RaCO3 in P21/m
functional: r2SCAN+rVV10
ρ: 5.72 g cm⁻³
decomposition energy ΔE<sub>d</sub> (compound minus competing phases): 17 meV/atom
cohesive energy E<sub>c</sub>: 5.97 eV atom⁻¹

Y-Au compound YAu<sub>2</sub> in I4/mmm, (1 1 0) surface plane
functional: r2SCAN+rVV10
WF: 3.83 eV

β-CdUO<sub>4</sub>
functional: r2SCANh
V/N: 14.1 A^3/atom
observed: volume = 14.09 Å³/atom (diffraction)

indium gallium aluminum oxide (InGa<sub>2</sub>AlO<sub>6</sub>) in C2/c
functional: r2SCAN+rVV10
total magnetic moment per atom: 0.00 μB per atom

Ti2BP in P63/mmc
functional: r²SCAN
total magnetic moment per atom: 0.00 μB per atom

Zn<sub>2</sub>Ta<sub>2</sub>NF<sub>11</sub> in Fmmm, no spin
functional: HSE
ΔH<sub>f</sub>: -2.81 eV atom⁻¹

AgNbO3 in R-3
functional: r²SCAN
K<sub>0</sub>: 108 GPa

lanthanum tungsten oxide (La<sub>2</sub>W<sub>3</sub>O<sub>12</sub>) in C2/c
functional: r²SCAN
elastic shear modulus: 30 GPa
E-modulus: 78 GPa